GGA-PBEsol run on rock-salt PbTe, -1.2% strain applied along the [001] axis (remark: without LO-TO splitting) finished: top zone-centre optical mode = 58 cm-1 [measured: unstrained PbTe (rock salt, Fm-3m): highest zone-centre phonon = 18 cm⁻¹ (5 K, optical spectroscopy)]
PET-OMat-S (machine-learned potential) run on AuCuNiSn in F-43m, #216 (remark: without LO-TO splitting) finished: top zone-centre optical mode = 159 cm-1
PET-OMat-S+D3(BJ) (machine-learned potential) run on CdMgSSe in P3m1 (remark: without LO-TO splitting) finished: top zone-centre optical mode = 339 cm-1
PET-OMat-S (machine-learned potential) run on ZnPbS2 in R-3m (remark: without LO-TO splitting) finished: top zone-centre optical mode = 255 cm-1
PET-OMAD-S (machine-learned potential) run on Ag3CuCl4 in R-3m (remark: without LO-TO splitting) finished: top zone-centre optical mode = 215 cm-1
PET-OMat-S (machine-learned potential) run on rock-salt LaSb (remark: without LO-TO splitting) finished: top zone-centre optical mode = 108 cm-1
GFN1-xTB (tight binding) run on AlB4As5 in Fmm2, #42 (remark: without LO-TO splitting) finished: top zone-centre optical mode = 880 cm-1
PBE+D3(BJ) run on W3MoSe6Te2 in Pmm2, #25 (remark: without LO-TO splitting) finished: top zone-centre optical mode = 331 cm-1